Crystal; Symmetry; Theory; Remark; Cell volume per atom [Å³/atom]; lab value
PtAs2; Pa-3; r2SCAN meta-GGA; -; 18.1; volume = 17.70 Å³/atom (diffraction)
Bi2TiAlO6; #107; MACE-MPA-0 (machine-learned potential); doubtful: it relaxed to a cell whose proportions differ from the given one's by over 8%; 13.3; -
MnCoAs; #25; PET-OMat-S (machine-learned potential); -; 13.2; -
Cs6OBrCl3; R-3c; SevenNet-0 (machine-learned potential); -; 42.3; -